First-principles data

optB88-vdW run on orthorhombic ordered Mo0.75W0.25S2 (Imm2, orthorhombic), under biaxial strain of +1% in the (010) plane finished: V/N = 18.8 Å³/atom
MACE-MPA-0 (machine-learned potential) run on orthorhombic Ti2CN (Cmmm, orthorhombic) finished: V/N = 9.8 Å³/atom
DFT-PBEsol run on ZrPtGeSi (Pm) finished: V/N = 16.9 Å³/atom
CHGNet 0.3.0 (machine-learned potential) run on tetragonal ZrWO5 (I4mm, tetragonal) finished: V/N = 20.1 Å³/atom
PET-OMAD-S (machine-learned potential) run on trigonal InGa3N3As (P3m1, trigonal) finished: V/N = 14.9 Å³/atom
PBE+D3(BJ) run on WMo2ReS8 (P3m1), +0.75% biaxial strain in the (0001) plane finished: V/N = 17.4 Å³/atom
DFT-PBEsol run on rhombohedral InBNP (R3m, rhombohedral) finished: V/N = 13.7 Å³/atom
DFT-PBEsol run on NbTaW2 (Cmm2) finished: V/N = 16.5 Å³/atom
PET-OMat-S (machine-learned potential) run on tetragonal ordered ZnTe0.5S0.5 (P-4m2, tetragonal) finished: V/N = 24.7 Å³/atom
DFT-r2SCAN run on orthorhombic MgPb (Pmma, orthorhombic) finished: V/N = 25.6 Å³/atom
DFT-PBE run on tetragonal Bi2TiAlO6 (P4/mmm, tetragonal), external pressure of 3 GPa finished: V/N = 11.6 Å³/atom
DFT-PBEsol run on tetragonal GaAl2P3 (I-4m2, tetragonal) finished: V/N = 20.4 Å³/atom
DFT-r2SCAN run on CdHgTe2 (R3m) finished: V/N = 35.4 Å³/atom
DFT (LDA) run on trigonal PtOSe (P3m1, trigonal) finished: V/N = 14.3 Å³/atom
LAK run on hexagonal Ag2O (P-3m1), +1.5% biaxial strain in the (0001) plane finished: V/N = 15.9 Å³/atom; vs experiment: unstrained Ag2O (Pn-3m): volume 17.50 Å³/atom (diffraction)
DFT-PBEsol run on trigonal ordered Ga0.75Al0.25P0.75Sb0.25 (P3m1, trigonal) finished: V/N = 22.2 Å³/atom